Calculated properties

Q: What does DFT-PBE give for hexagonal CuScSi in P-62m, #189?
A: The density of states within about 0.2 eV of the Fermi energy is 0.195 states/eV per atom.

Q: What does DFT-PBE give for cubic InLi2Ni in F-43m, #216 (same cell size and shape as Li2PdIn)?
A: The density of states within about 0.2 eV of the Fermi energy is 0.516 states/eV per atom, the average electron speed at the Fermi level is 6.244 10⁵ m/s and the max. atomic spin moment m_s is 0.000 μB.

Q: What does LDA (VWN) give for rhombohedral CuPTe2 in R-3m, #166?
A: The density of states within about 0.2 eV of the Fermi energy is 0.362 states/eV per atom.

Q: What does MS2 give for tetragonal CuO2Sn in P4mm, #99 (remark: doubtful)?
A: The density of states within about 0.2 eV of the Fermi energy is 0.336 states/eV per atom and the average electron speed at the Fermi level is 4.002 10⁵ m/s.

Task: estimate the DFT-PBEsol result for hexagonal NiAs (nickel arsenide) in P63/mmc, #194 (same cell size and shape as MnAs).
Answer: density of states within about 0.2 eV of the Fermi energy 0.606 states/eV per atom, average electron speed at the Fermi level 5.425 10⁵ m/s and max. atomic spin moment m_s 0.000 μB

Task: estimate the DFT-PBE result for L12 FePt3 (remark: not the ground state).
Answer: density of states within about 0.2 eV of the Fermi energy 1.107 states/eV per atom, average electron speed at the Fermi level 3.171 10⁵ m/s, spin polarization P close to the Fermi level -36.29 % and max. atomic spin moment m_s 3.259 μB
As measured, it has an ordered moment of 3.3 μB (for Fe, neutron diffraction).

Task: estimate the MS2 result for cubic La3Tl in Pm-3m, #221 (biaxially strained by -2.4% in the (001) plane).
Answer: density of states within about 0.2 eV of the Fermi energy 1.300 states/eV per atom and average electron speed at the Fermi level 2.803 10⁵ m/s

Task: estimate the DFT-PBEsol result for monoclinic HfPtSe2Te2 in P2/m, #10 (6 GPa).
Answer: density of states within about 0.2 eV of the Fermi energy 0.327 states/eV per atom

Task: estimate the DFT-PBEsol result for corundum V2O3 in R-3c (-0.75% biaxial strain in the (0001) plane) (remark: doubtful).
Answer: density of states within about 0.2 eV of the Fermi energy 0.311 states/eV per atom and spin polarization P close to the Fermi level 5.61 %

Q: What does DFT-PBE give for tetragonal InBi (indium bismuthide) in P4/nmm, #129?
A: The density of states within about 0.2 eV of the Fermi energy is 0.292 states/eV per atom and the average electron speed at the Fermi level is 6.464 10⁵ m/s.

Q: What does DFT-PBEsol give for tetragonal N2TiZr in P4/mmm, #123?
A: The density of states within about 0.2 eV of the Fermi energy is 0.405 states/eV per atom, the average electron speed at the Fermi level is 7.491 10⁵ m/s, the Voigt–Reuss–Hill shear modulus is 171.1 GPa, the VRH-averaged elastic modulus E is 425.7 GPa, the elastic stiffness coefficient c11 is 497.5 GPa and the elastic stiffness coefficient c12 is 205.8 GPa.

Task: estimate the DFT-PBE result for cubic AlRu3 in Fm-3m, #225 (same cell size and shape as Cu3Al).
Answer: density of states within about 0.2 eV of the Fermi energy 0.980 states/eV per atom and average electron speed at the Fermi level 2.115 10⁵ m/s